Calculated properties

formula, symmetry, system, experiment, functional, remark, result
ZrTa3Si4, Pmm2, -, -, DFT (PBE), doubtful: it includes the strain energy of another functional's geometry, ΔHf -0.29 eV/atom
InGa2Sb3, I-4m2, +2.4% biaxial strain in the (100) plane, -, PET-OMAD-S+D3(BJ) (machine-learned potential), -, cell volume per atom 30.3 Å^3/atom
Zr2Ni2ZnGe, Amm2, +1% uniaxial strain parallel to [010], -, MACE-MPA-0 (machine-learned potential), -, "strain energy per atom 0.773 meV/atom; σ (uniaxial, tension positive) 1.618 GPa"
cubic BaTiO3, Pm-3m, -, BaTiO3 (P4mm): electronic permittivity 5.76 (square of refractive index), DFT (PBEsol), -, wavenumber of the lowest-lying optical phonon at the Brillouin zone centre (negative if imaginary) -197.6 cm^-1; average high-frequency dielectric constant 6.796
lead zirconate, Amm2, -1% isotropic strain within the (001) plane, -, DFT (LDA), -, "direction-averaged hole mass mh (harmonic mean) 0.529 mₑ; strain energy per atom 2.461 meV/atom; average in-plane normal stress (+ tensile, − compressive) -2.796 GPa"
CaAl2HfO6, P4/mmm, -, -, HSE06@PBE, -, calculated VBM–CBM gap 3.98 eV
WMo2VTe8, Pm, +2.4% isotropic strain within the (001) plane, -, r2SCAN+rVV10, -, "average DOS within approximately ±0.4 eV of the Fermi level 0.384 states/eV per atom; strain energy per atom 12.84 meV/atom; average in-plane normal stress (+ tensile, − compressive) 3.428 GPa"
CoAgZn2, P4/mmm, +1% biaxial strain in the (001) plane, -, DFT (PBE), -, cell volume per atom 14.0 Å^3/atom
scandium niobate, P-4m2, -, "ScNbO4 (monoclinic wolframite-type, P2/c): band gap 4.8 eV (powder, UV-vis diffuse reflectance)", GW (G0W0 from PBEsol), -, calculated minimum direct band gap 3.441 eV
ZrCl4, P2/c, at 6 GPa, -, GLLB-SC, -, conduction-band effective mass 1.21 mₑ
MgCdS2, P3m1, -, -, PET-MAD-S 1.6 (machine-learned potential), -, wavenumber of the lowest-lying optical phonon at the Brillouin zone centre (negative if imaginary) 64.83 cm^-1
GeSn3S7Se, P3m1, -, -, DFT (LDA), -, calculated minimum direct band gap 0.613 eV
InGa3Sb2P6, P-4m2, lattice parameters set to InGa3Al2P6 values, -, DFT (PBEsol), -, average nearest-neighbor distance 2.338 angstrom; average distance from the Sb site to its 4 nearest neighbors 2.557 angstrom
TaMoSeTe3, -, "sheet, +1% uniaxial strain in its plane, at right angles to a shortest lattice vector", -, LDA+SOC, doubtful, work function Φ 5.18 eV
Hf2NbMoN4, P3m1, -0.8% biaxial strain in the (0001) plane, -, DFT (PBE), -, calculated VBM–CBM gap 0.00 eV
ZrTaSi4, Amm2, -, -, SevenNet-l3i5 (machine-learned potential), -, arithmetic mean of the Voigt and Reuss shear moduli 70.88 GPa; Hill-averaged Young's modulus 184.6 GPa